Q: What does DFT (LDA) give for cubic InNSr3 (Pm-3m)?
A: The calculated density is 4.75 g/cm^3 and the DOS at the Fermi level is 1.36 per eV per atom.

Q: What does DFT-r2SCAN give for monoclinic ClIO5Sr (Cm)?
A: The ΔEf is -0.98 eV/atom.

Q: What does r2SCAN+rVV10 give for trigonal BaBeO4Si (P31c)?
A: The atomic volume is 12.8 Å^3/atom.

Task: estimate the DFT-HSE06 result for Cd2Si2SbAs3 (C2).
Answer: magnetic moment 0.00 μB per atom

Q: What does DFT-r2SCAN give for orthorhombic AcRa5 (Cmmm)?
A: The calculated density is 5.73 g/cm^3, the energy relative to the most stable decomposition products is 77 meV atom⁻¹, the atomization energy per atom is 1.73 eV/atom and the DOS at the Fermi level is 0.80 per eV per atom.

Task: estimate the r2SCAN+rVV10 result for cubic Cu3ScTe4Zn (P-43m).
Answer: atomic volume 25.1 Å^3/atom

Task: estimate the DFT-HSE06 result for CdCl2 (R-3m).
Answer: calculated electronic band gap 4.93 eV
When CdCl2 (R-3m) is measured, the band gap is 6.4 eV (single crystal, near-normal-incidence reflectance).

Task: estimate the DFT-HSE06 result for cubic AcAlO3 (Pm-3m).
Answer: calculated lowest direct bandgap 5.59 eV

Q: What does DFT-r2SCAN give for hexagonal B2Ni3Y (P6/mmm) (spin-restricted)?
A: The calculated density is 7.19 g/cm^3, the atomization energy per atom is 5.53 eV/atom and the DOS at the Fermi level is 0.62 per eV per atom.

Q: What does HSE06+D3 give for hexagonal AsNaTe3Zn4 (P63mc)?
A: The ΔEf is -0.50 eV/atom.

Task: estimate the r2SCAN+rVV10 result for tetragonal AlNaS4Sn (I-4).
Answer: electron density-of-states effective mass 0.50 m0, effective electron mass mn* in the direction of lowest mass 0.51 m0, effective electron mass mn* in the direction of largest mass 0.57 m0, energy separation to the next conduction band at the CBM 1.46 eV, m*_DOS,h 11.13 m0 and hole effective mass in the lightest direction 3.62 m0

Task: estimate the DFT-PBEsol result for orthorhombic H2NaNbO4 (Fdd2).
Answer: atomic volume 9.6 Å^3/atom